Q: What does PET-OMat-S (machine-learned potential) give for Si substituting for Al in a sheet of AlCl3 (1 in 8)?
A: The ΔE_sub is 3.42 eV.

Task: estimate the DFT (PBE) result for orthorhombic AlAsInSb (110) (P222_1, No. 17) (t_film = 4.4 Å).
Answer: electron affinity (EA) 3.88 eV

Q: What does PET-OMAD-S (machine-learned potential) give for tetragonal AgBiBr4CsI2K (I-4m2, No. 119)?
A: The maximum phonon frequency at Γ (simulation cell) is 164.2 cm-1.

Task: estimate the MACE-MPA-0 (machine-learned potential) result for monoclinic GeO4Si (001) (P2_1, No. 4) (t_film = 14.1 Å).
Answer: surface formation energy 1.39 J m⁻²

Q: What does r2SCAN+rVV10 give for the (110) surface of Mg4Ag5Cd (P4/mmm) (9.5 Å film) (remark: doubtful: it includes the strain energy of another functional's geometry)?
A: The surface formation energy is 1.07 J m⁻².

Task: estimate the optB88-vdW result for hexagonal AsBr2Pb2Rb (11-20) (P-6m2, No. 187) (t_film = 6.4 Å) (remark: doubtful: it includes the strain energy of another functional's geometry).
Answer: surface formation energy 0.47 J m⁻²

Task: estimate the WC result for full-Heusler AlCo2Fe (110) (t_film = 6.0 Å).
Answer: vacuum work function 4.65 eV

Q: What does optB88-vdW give for an antimony-on-lead substitution (Sb(Pb)) (site 1 of 3) in trigonal GePb (P3m1, No. 156) (1 out of 12)?
A: The density of states N(E) averaged over approximately E_F ± 0.4 eV is 0.433 states/eV per atom.

Q: What does DFT (PBEsol) give for orthorhombic CKNS (Pbcm, No. 57)?
A: The cell volume per atom is 20.5 A^3/atom.
In the lab, it shows a volume of 20.93 Å³/atom (diffraction).

Q: What does r2SCAN+D3(BJ)-ATM give for tetragonal InN5Sc4 (110) (I4/mmm, No. 139) (t_film = 4.5 Å)?
A: The E_vac − E_VBM is 3.81 eV.

Q: What does DFT (PBEsol) give for monoclinic GaLuO3 (Cm, No. 8)?
A: The cell parameter a is 12.39 angstrom, the lattice parameter b is 3.165 angstrom, the c is 6.595 angstrom, the calculated density is 7.872 g/cm³, the mean nearest-neighbor separation is 1.974 angstrom and the β (conventional cell) is 107.3 deg.
In the lab, GaLuO3 (phase not stated) shows a density of 8.8 g/cm³.

Q: What does MACE-MPA-0+D3(BJ) (machine-learned potential) give for rutile GeO2 (P42/mnm)?
A: The cell volume per atom is 9.6 A^3/atom.
When it is measured, the volume is 9.20 Å³/atom (diffraction).

Q: What does PET-MAD-S 1.6 (machine-learned potential) give for Ta2NbN3 (P-62m)?
A: The cell volume per atom is 11.4 A^3/atom.

Task: estimate the DFT (PBEsol) result for an antimony-on-germanium substitution (Sb(Ge)) in hexagonal CCs2GeS (P-6m2, No. 187) (1 out of 7).
Answer: density of states N(E) averaged over approximately E_F ± 0.4 eV 0.441 states/eV per atom

Task: estimate the r2SCAN meta-GGA result for trigonal Ge5SiSn2 (P3m1, No. 156).
Answer: calculated density 5.152 g/cm³, mean nearest-neighbor separation 2.504 angstrom, cell parameter a 4.141 angstrom, c 13.64 angstrom, mean Ge–neighbor distance (4 nearest neighbors) 2.538 angstrom and mean Si–neighbor distance (4 nearest neighbors) 2.472 angstrom

Task: estimate the DFT (PBE) result for diamond cubic Sn (remark: doubtful).
Answer: density of states N(E) averaged over approximately E_F ± 0.2 eV 0.084 states/eV per atom

Task: estimate the r2SCAN meta-GGA result for Sn2GeSi5 (R3m).
Answer: density of states N(E) averaged over approximately E_F ± 0.4 eV 0.044 states/eV per atom

Task: estimate the MACE-MPA-0 (machine-learned potential) result for the (10-11) surface of SiSn (R-3m) (3.6 Å film, hydrogen-capped).
Answer: surface energy referenced to the bulk and molecular H2 0.363 J m⁻²

Q: What does PET-OMAD-S (machine-learned potential) give for cubic AlN4Sc3 (Pm-3m, No. 221)?
A: The cell volume per atom is 10.6 A^3/atom.

Task: estimate the DFT-LDA result for an iodine-on-sulfur substitution (I(S)) in cubic Co2MgS4 (Fd-3m, No. 227) (1 out of 16) (remark: doubtful: it includes the strain energy of another functional's geometry).
Answer: ΔE_sub 1.49 eV

Task: estimate the PBE+D4 result for rhombohedral Li2Zn (11-20) (R3m, No. 160) (t_film = 7.1 Å).
Answer: surface formation energy 0.57 J m⁻²

Task: estimate the DFT (PBEsol) result for a titanium-on-hafnium substitution (Ti(Hf)) in a sheet of HfSe2 (1 out of 12).
Answer: electron affinity (EA) 5.15 eV

Task: estimate the PET-OMAD-S (machine-learned potential) result for a neutral N vacancy (site 2 of 2) in Al8C3N4 (R-3m) (45-atom cell, from the pure elements).
Answer: ΔE_f 3.95 eV

Q: What does r2SCAN+D4 give for a 2D sheet of monoclinic AsPS3 (P2_1/c, No. 14) (1 monolayer)?
A: The electron affinity (EA) is 3.68 eV.

Task: estimate the DFT-LDA result for a (010)-cut slab of CoFe2 (slab thickness ca. 8 Å, Miller indices {110} referred to the underlying cubic lattice).
Answer: total magnetic moment per atom 2.24 Bohr magnetons per atom

Q: What does WC give for monoclinic AlGaSb2 (010) (Cm, No. 8) (t_film = 11.2 Å) (remark: doubtful: it includes the strain energy of another functional's geometry)?
A: The surface formation energy is 0.48 J m⁻².

Task: estimate the r2SCAN+rVV10 result for a 2D sheet of monoclinic HfSe4Zr (C2/m, No. 12) (N = 2 layers).
Answer: E_vac − E_VBM 5.93 eV

Task: estimate the PET-OMat-S (machine-learned potential) result for orthorhombic AlIn2N3 (100) (Cmc2_1, No. 36) (t_film = 10.2 Å).
Answer: surface formation energy 1.45 J m⁻²

Q: What does MACE-MPA-0 (machine-learned potential) give for the (0001) surface of trigonal Te (P3121) (10.0 Å film) (remark: doubtful)?
A: The surface formation energy is 0.26 J m⁻².

Task: estimate the AM05 result for the (10-10) surface of NiCuSb2 (P-3m1) (14.0 Å film).
Answer: density of states N(E) averaged over approximately E_F ± 0.2 eV 0.442 states/eV per atom

Task: estimate the optB86b-vdW result for rhombohedral Ba2OS (11-20) (R-3m, No. 166) (t_film = 6.2 Å).
Answer: electron affinity (EA) 2.26 eV

Q: What does DFT (PBEsol) give for B20 CoGe (001) (t_film = 9.1 Å)?
A: The mean nearest-neighbor separation is 2.342 angstrom, the extent of the slab's atomic coordinates along the surface normal is 7.753 angstrom and the min. internuclear distance is 2.299 angstrom.